Calculated properties

Within PW91, NiAs-type NiTe in P6₃/mmc is found to have a DOS within ~0.2 eV of EF of 0.608 states/eV per atom.
fluorite-type CoSi₂ ([001] axis strained uniaxially by -0.75%) was studied in GGA-PBEsol, where its DOS within ~0.2 eV of EF equals 0.339 states/eV per atom, its mean magnitude of the group velocity on the Fermi surface equals 7.530 10⁵ m/s, its Drude ħω_p (rms average over x, y and z) equals 6.460 eV, its intraband plasma frequency ωp (E ∥ ab) equals 6.487 eV, its Drude plasma frequency for light polarized along c equals 6.405 eV and its orientationally averaged ρλ figure of merit equals 9.231 10⁻¹⁶ Ω m². In experiments on unstrained CoSi2 (Fm-3m), the plasma energy is 5.8 eV (optical).
Within r²SCAN, GaCu₂ in I4/mmm is found to have a DOS within ~0.2 eV of EF of 0.239 states/eV per atom and a mean magnitude of the group velocity on the Fermi surface of 11.19 10⁵ m/s.
Within GGA-PBEsol, rock-salt TaC in Fm-3m is found to have a DOS within ~0.2 eV of EF of 0.311 states/eV per atom, a mean magnitude of the group velocity on the Fermi surface of 9.643 10⁵ m/s, a Drude ħω_p (rms average over x, y and z) of 8.287 eV and an orientationally averaged ρλ figure of merit of 6.964 10⁻¹⁶ Ω m². In the lab, it shows a plasma energy of 7.9 eV (fit to optical phase data).